DFT results

HSE12s predicts that NbMo4 (space group Fmmm) has an electronic density of states near the Fermi level (within about 0.4 eV) of 0.401 states/eV per atom. r2SCAN meta-GGA gives NbIr (space group P4/mmm) (-1.5% uniaxial strain along [100], other dimensions held) an average nearest-neighbor distance of 2.789 Å, a shortest Ir–X distance (X in the first shell) of 2.789 Å and a distance from Ir to its farthest first-shell neighbor of 2.861 Å. SevenNet-0 (machine-learned potential) gives rhombohedral Cd5Se4Te (space group R3m) a bulk modulus B_0 of 42 GPa. r2SCAN meta-GGA gives FrKAg2Te2 (space group P-3m1) a ΔH_f of -0.76 eV/atom. OFR2 gives hexagonal HfPtZn4 (space group P6/mmm) (remark: doubtful: it includes the strain energy of another functional's geometry) a ΔH_f of -0.38 eV/atom. PET-OMAD-S (machine-learned potential) gives rhombohedral KYTe2 (space group R-3m) a bulk modulus B_0 of 29 GPa. PET-OMat-S (machine-learned potential) gives cubic Rh3Ir (space group Pm-3m) an atomic volume of 14.1 Å3/atom. LDA (VWN) gives AgSnSb (space group F-43m) (+0.75% uniaxial strain along [001]) a calculated bandgap energy of 0.00 eV. PBEsol+D3(BJ)-ATM gives trigonal K3H2F (space group P-3m1) (remark: without LO-TO splitting) a highest Γ-point phonon frequency of 833 cm⁻¹. HSE06 hybrid DFT gives rhombohedral Sc4Te3 (space group R-3m) an electronic density of states near the Fermi level (within about 0.2 eV) of 0.497 states/eV per atom. DFT (PBEsol) gives rhombohedral Ba2LaTaO6 (space group R-3) a calculated bandgap energy of 3.69 eV. PET-OMat-S (machine-learned potential) predicts that monoclinic Si2SSe3 (space group C2) (remark: without LO-TO splitting) has a highest Γ-point phonon frequency of 483 cm⁻¹. DFT (PBEsol) gives cubic NbIrPb (space group F-43m) (remark: doubtful) an ε_s of 34.5. DFT (PBEsol) predicts that tetragonal TiNbMoCu5 (space group P4/mmm) has an electrical resistivity at 300 K of 31.5 uOhm cm. rev-vdW-DF2 gives trigonal Sn2PtS6 (space group P-3m1) (remark: without LO-TO splitting) a highest Γ-point phonon frequency of 344 cm⁻¹. HSE06 hybrid DFT gives wolframite-type NiMoO4 (space group P2/c) (-3% biaxial strain in the (001) plane) (remark: not the ground state) an atomic volume of 10.2 Å3/atom. HSE06 hybrid DFT predicts that tetragonal Ba2ZrHfO6 (space group P4/mmm) has an atomic volume of 14.6 Å3/atom. DFT-LDA gives orthorhombic elemental sulfur (S) (space group Cmcm) (at a pressure of 8 GPa) (remark: without LO-TO splitting) a highest Γ-point phonon frequency of 677 cm⁻¹. Experimentally, S (Fddd) at ambient pressure has a highest zone-centre phonon of 476.8 cm⁻¹ (vibrational spectroscopy below 20 K). TPSSh gives tetragonal RbKCa2P2 (space group P4mm) a calculated E_g (direct) of 2.502 eV. HSE06 hybrid DFT predicts that orthorhombic TiAlNb2O8 (space group C222) has a Hill-averaged shear modulus G_H of 60.09 GPa, an E_VRH of 163.8 GPa, a Poisson's ratio (Voigt–Reuss–Hill average) of 0.363, a polycrystalline longitudinal elastic wave velocity v_l of 7.803 km/s, a v_t (polycrystal) of 3.621 km/s and a Debye temperature Θ_D from the average sound velocity of 534.3 K. DFT (PBEsol) gives In4NPSbAs (space group I-4) a ΔH_f of -0.04 eV/atom. DFT (PBEsol) predicts that Rh3Sn (space group Pm-3m) has an energy relative to the P63/mmc phase of 23.85 meV/atom, a Poisson's ratio (Voigt–Reuss–Hill average) of 0.361, a polycrystalline longitudinal elastic wave velocity v_l of 5.230 km/s, a v_t (polycrystal) of 2.440 km/s and a Debye temperature Θ_D from the average sound velocity of 332.5 K. r2SCAN meta-GGA predicts that rhombohedral Li2MgCdN2 (space group R3m) has a crystal density of 4.360 g/cm³, an average nearest-neighbor distance of 2.168 Å, a cell parameter a of 3.592 Å, a c-axis lattice parameter of 18.26 Å and an average distance from the Cd site to its 10 nearest neighbors of 2.482 Å. r2SCAN meta-GGA predicts that tetragonal Sr2CaO2ClBr (space group I4mm) (remark: doubtful) has a hole effective mass (harmonic mean over directions) of 1.033 m_e.